Computed values

Within EAM (force field), FeCo<sub>2</sub>Pt<sub>4</sub>Ni in P2/m, #10 (biaxial ε<sub>∥</sub> = +0.5%, (100) plane) is found to have an atomic volume of 12.8 Å³ per atom.
Within DFT-r2SCAN, CoTi<sub>2</sub>S<sub>4</sub> in C2/m, #12 (P = 2 GPa) is found to have an atomic volume of 15.3 Å³ per atom.
Within DFT-HSE06, Be<sub>4</sub>ZnTe<sub>5</sub> in I-4m2, #119 is found to have an atomic volume of 23.6 Å³ per atom.
Hf<sub>5</sub>Fe in C2/m, #12 (+0.5% [001] uniaxial strain) was studied in MACE-MPA-0 (machine-learned potential), where its atomic volume equals 19.9 Å³ per atom.
CsPbCO<sub>3</sub>H in P-6m2, #187 (P = 4.5 GPa) was studied in PET-OMat-S (machine-learned potential), where its atomic volume equals 16.8 Å³ per atom.
Within DFT-r2SCAN, ordered Sn<sub>0.375</sub>Ge<sub>0.625</sub> in R3m, #160 is found to have an atomic volume of 27.4 Å³ per atom.
MgCd3Se3Te in Pmm2 was studied in DFT-r2SCAN, where its atomic volume equals 23.8 Å³ per atom.
CaRhCoP<sub>2</sub> in I-4m2, #119 (P = 12 GPa) was studied in DFT-PBEsol, where its atomic volume equals 13.5 Å³ per atom.
Within r2SCAN+D3(BJ), gray As in R-3m (+1% uniaxial strain along [1-100]) is found to have an atomic volume of 21.7 Å³ per atom. Measurements on unstrained As (R-3m) find a volume of 21.52 Å³/atom (299 K, diffraction).
Li<sub>2</sub>CdSTe in P3m1, #156 (biaxial ε<sub>∥</sub> = +3%, (0001) plane) was studied in DFT-r2SCAN, where its atomic volume equals 23.4 Å³ per atom.
Within DFT-r2SCAN, La2CrAlO6 in P4/mmm (remark: not the ground state) is found to have an atomic volume of 11.3 Å³ per atom.
Within r2SCAN+D3(BJ), SnIn<sub>6</sub>Te<sub>10</sub> in R-3m, #166 is found to have an atomic volume of 31.2 Å³ per atom.
Within r2SCAN-L, AlB<sub>2</sub>N<sub>2</sub>P in P3m1, #156 is found to have an atomic volume of 9.4 Å³ per atom.
Within rVV10, C<sub>2</sub>H<sub>3</sub>N in P2<sub>1</sub>/c, #14 (P = 3 GPa) is found to have an atomic volume of 8.4 Å³ per atom. When C2H3N (P21/c) at ambient pressure is measured, the volume is 11.06 Å³/atom (201 K, diffraction).
VFeIrNi in Pmmm was studied in DFT-PBEsol (remark: doubtful), where its atomic volume equals 11.9 Å³ per atom.
Within MS-B86bl, PbBPO<sub>5</sub> in P3<sub>1</sub>21, #152 (P = 6 GPa) is found to have an atomic volume of 11.6 Å³ per atom. Measurements on PbBPO5 (P3121) at ambient pressure find a volume of 11.55 Å³/atom (diffraction).
C34H28N4 in C2/m (at 1.5 GPa) was studied in r2SCAN+D3(BJ), where its atomic volume equals 8.8 Å³ per atom. In the lab, C34H28N4 (C2/m) at ambient pressure shows a volume of 10.25 Å³/atom (296 K, diffraction).
Y2Co5Sb2 in P4/mmm was studied in DFT-r2SCAN (remark: doubtful), where its atomic volume equals 17.6 Å³ per atom.
Within DFT-r2SCAN, PrAg7O12 in Im-3 (+2.25% uniaxial strain along [110]) is found to have an atomic volume of 12.2 Å³ per atom.
Within rev-vdW-DF2, NbZrVS<sub>6</sub> in P3m1, #156 is found to have an atomic volume of 19.4 Å³ per atom.
beta-UCdO<sub>4</sub> (+2.4% [001] uniaxial strain) was studied in SCAN, where its atomic volume equals 14.2 Å³ per atom. As measured, unstrained UCdO4 (Cmmm) has a volume of 14.09 Å³/atom (diffraction).
ZrTiSi in Pnma, #62 was studied in DFT-r2SCAN, where its atomic volume equals 17.7 Å³ per atom.
Within DFT-PBEsol, RbOsBr<sub>6</sub> in R-3m, #166 (P = 1 GPa) is found to have an atomic volume of 32.3 Å³ per atom.
In<sub>2</sub>Ga<sub>2</sub>AlSb<sub>5</sub> in C222, #21 was studied in DFT-r2SCAN, where its atomic volume equals 31.4 Å³ per atom.
Within DFT-r2SCAN, BeCu2PbSe4 in I-42m is found to have an atomic volume of 22.3 Å³ per atom.
Zr2VMnGe2 in P-4m2 was studied in DFT (LDA), where its atomic volume equals 15.6 Å³ per atom.
Zr4Co7Ge6 in Im-3m was studied in MACE-MPA-0 (machine-learned potential), where its atomic volume equals 14.6 Å³ per atom.
Within DFT-r2SCAN, LiScTiCoCu<sub>2</sub>Al<sub>3</sub> in Pm, #6 is found to have an atomic volume of 14.5 Å³ per atom.
Within DFT-r2SCAN, HgPb<sub>3</sub>Se<sub>2</sub>Te<sub>2</sub> in Cmmm, #65 (biaxial ε<sub>∥</sub> = +2.4%, (010) plane) is found to have an atomic volume of 32.0 Å³ per atom.
MgV<sub>2</sub>O<sub>2</sub>F<sub>8</sub> in C2/m, #12 was studied in rev-vdW-DF2, where its atomic volume equals 14.2 Å³ per atom.
Within SevenNet-l3i5 (machine-learned potential), Ta6S in P-1 is found to have an atomic volume of 17.7 Å³ per atom. Experimentally, it has a volume of 17.26 Å³/atom (diffraction).
Li3Y3Pd2PtSi3 in Cc was studied in DFT-PBEsol, where its atomic volume equals 16.2 Å³ per atom.